DFT results

## NbP (space group I41md)
DFT (PBEsol) results
K$_0$: 203 GPa
experiment: bulk modulus = 207 GPa (synchrotron XRD in a diamond anvil cell)

## tetragonal InBN$_2$ (space group P$\bar{4}$m2)
DFT (PBEsol) results
K$_0$: 220 GPa

## cubic lithium zinc nitride (space group F$\bar{4}$3m)
DFT (PBEsol) results
K$_0$: 127 GPa

## CuPt-ordered InGaAs2 (space group R3m)
PET-OMAD-S (machine-learned potential) results
K$_0$: 57 GPa

## cubic WPtGe$_2$ (space group Fm$\bar{3}$m)
PET-MAD-S 1.6 (machine-learned potential) results
K$_0$: 208 GPa

## tetragonal TaTiW$_2$ (space group P4/mmm)
DFT (PBEsol) results
K$_0$: 233 GPa

## tetragonal CsKBr$_2$ (space group P4/mmm)
DFT (PBEsol) results
K$_0$: 14 GPa

## rhombohedral barium nitride hydride (space group R$\bar{3}$m), -0.5% isotropic strain within the (0001) plane
DFT (PBEsol) results
K$_0$: 38 GPa

## trigonal zinc silicon nitride (space group P3m1), +2% isotropic strain within the (0001) plane
DFT (PBEsol) results
K$_0$: 165 GPa

## ScGaAl2N4 (space group P4mm)
MACE-MPA-0+D3(BJ) (machine-learned potential) results
K$_0$: 221 GPa

## cubic MoNiAl$_2$ (space group Fm$\bar{3}$m)
PET-OMAD-S (machine-learned potential) results
K$_0$: 161 GPa

## trigonal Ti$_4$Mo$_2$CN (space group P$\bar{3}$m1)
SevenNet-0 (machine-learned potential) results
remark: doubtful: it relaxed to a cell whose proportions differ from the given one's by over 8%
K$_0$: 207 GPa

## fluorite-type tin dioxide (space group Fm$\bar{3}$m)
DFT (PBEsol) results
K$_0$: 209 GPa
experiment: SnO2 (P42/mnm): bulk modulus = 205 GPa

## tetragonal InB$_3$P$_4$ (space group P$\bar{4}$m2)
PET-OMAD-S (machine-learned potential) results
K$_0$: 126 GPa

## Y4PS3 (space group Pm-3m)
PET-OMAD-S (machine-learned potential) results
K$_0$: 91 GPa

## B2 HfRu (space group Pm$\bar{3}$m)
DFT (PBEsol) results
K$_0$: 216 GPa

## tetragonal RbKCl$_2$ (space group P4/mmm)
PET-OMAD-S (machine-learned potential) results
K$_0$: 17 GPa
experiment: K0.5Rb0.5Cl (alloy, rock salt, Fm-3m): bulk modulus = 16.9 GPa (300 K, adiabatic, from single-crystal constants, resonance)

## zinc-blende indium nitride
DFT (PBEsol) results
K$_0$: 135 GPa
experiment: InN (wurtzite, P63mc): bulk modulus = 125.5 GPa (X-ray diffraction)

## tetragonal Ti$_3$NbN$_4$ (space group P4/mmm)
GFN1-xTB (tight binding) results
K$_0$: 250 GPa

## rhombohedral HfZrN$_2$ (space group R3m)
PET-OMat-S (machine-learned potential) results
K$_0$: 180 GPa

## trigonal NiCuAl$_3$ (space group P3m1)
PET-OMat-S (machine-learned potential) results
K$_0$: 120 GPa

## cubic LiIrGa$_2$ (space group Fm$\bar{3}$m), pressure: 9 GPa
PET-OMAD-S (machine-learned potential) results
K$_0$: 171 GPa

## orthorhombic Cd$_2$ZnS$_3$ (space group Imm2)
DFT (PBEsol) results
K$_0$: 67 GPa

## tetragonal TaNbC$_2$ (space group P4/mmm)
DFT (PBE) results
K$_0$: 314 GPa

## cubic TiWMoNi (space group F$\bar{4}$3m)
DFT-LDA results
K$_0$: 248 GPa

## trigonal HgBe$_2$S$_3$ (space group P3m1)
DFT (PBEsol) results
K$_0$: 78 GPa

## trigonal AlBNP (space group P3m1), [11$\bar{2}$0] axis strained uniaxially by +0.5%
DFT (PBEsol) results
K$_0$: 169 GPa

## ferroelectric lithium niobate (space group R3c)
PET-OMAD-S (machine-learned potential) results
K$_0$: 110 GPa
experiment: bulk modulus = 112 GPa

## cubic Fe$_3$Ag (space group Pm$\bar{3}$m)
EAM (force field) results
K$_0$: 112 GPa

## SnHfO4 (space group Cmmm)
DFT (PBEsol) results
K$_0$: 207 GPa

## tetragonal CsRbBr$_2$ (space group P4/mmm)
PET-OMAD-S (machine-learned potential) results
K$_0$: 12 GPa

## MoWSi4 (space group Cmmm)
DFT (r2SCAN) results
K$_0$: 227 GPa